DFT results

With RPBE, we obtain for LuS (F-43m) an enthalpy of formation of -1.43 eV atom⁻¹. In experiments on LuS (Fm-3m), the formation enthalpy is -416.6 kJ/mol (powder, 298 K, Knudsen effusion mass spectrometry with Gibbs-Duhem integration).
With PBEsol, we obtain for orthorhombic Ti3NbSi4 (Pmmm) an enthalpy of formation of -0.57 eV atom⁻¹.
Calculations on Cu2STe (Cm) with MACE-MPA-0 (machine-learned potential) (remark: doubtful) yield an enthalpy of formation of -0.13 eV atom⁻¹.
Calculations on GaAlNP (R3m) with r²SCAN+rVV10 yield an enthalpy of formation of -0.53 eV atom⁻¹.